[r²SCAN+D3(BJ)] InGaSSe₂, 2D form, double layer, interlayer rotation 180°, Se at the In top site: calculated energy gap = 0.0 eV
[GGA-PBEsol] CoFe₃PdNi (No. 6): ρ = 9.299 g/cm³, mean nearest-neighbour (NN) spacing = 2.471 Å, cell length a = 4.398 Å, unit-cell parameter b = 2.565 Å, lattice parameter c = 6.200 Å, conventional-cell β = 91.20 °
[MACE-MPA-0 (machine-learned potential)] MoAs (No. 187): formation energy from the elements = -0.2 eV per atom
[r²SCAN+D3(BJ)] SiP, 2D form, bilayer, parallel stacking, P over Si: E_vac − E_CBM = 4.6 eV
[rSCAN] HfGaSn2 (I4/mmm): calculated energy gap = 0.0 eV
[PBEsol+D3] AgCuAuInBi₂ (No. 25), 1/1 SL: average DOS within approximately ±0.4 eV of the Fermi level = 0.354 states/eV per atom
[DFT-LDA] Fe3Ge (Fm-3m): average DOS within approximately ±0.4 eV of the Fermi level = 1.034 states/eV per atom, spin polarization near the Fermi level = 6.47 %, largest single-site spin moment (m_max) = 2.442 μB [observed: Fe3Ge (Pm-3m): ordered moment = 2.2 μB (for Fe, by magnetisation measurements)]
[PET-OMat-S (machine-learned potential)] NbAl (No. 141): volume = 17 A^3/atom
[MACE-MPA-0 (machine-learned potential)] Co₂PtPdCuSi (No. 25), 1/1 SL: volume = 15 A^3/atom
[MACE-MPA-0 (machine-learned potential)] LaBr₂I (No. 11): formation energy from the elements = -2.0 eV per atom
[PBEsol+DMFT] Cr₂TiTe₂Se₂ (No. 11), 2/2 SL: calculated energy gap = 0.0 eV
[WC] TaTiNb4Mo6 (Cmmm), 1 + 1 superlattice: average DOS within approximately ±0.4 eV of the Fermi level = 0.896 states/eV per atom
[GGA-PBEsol] Zn2SeS (P-4m2), 4 + 4 superlattice: electron effective mass = 0.13 m_0
[GGA-PBEsol] LaCmCl₆ (No. 174): largest single-site spin moment (m_max) = 6.728 μB
[DD-RSH-CAM] Bi₂VSbO₈ (No. 13), 2/2 SL: calculated energy gap = 4.3 eV
[r²SCAN] NbPt₃ (No. 139): volume = 16 A^3/atom [observed: NbPt3 (P21/m): volume = 15.35 Å³/atom (diffraction)]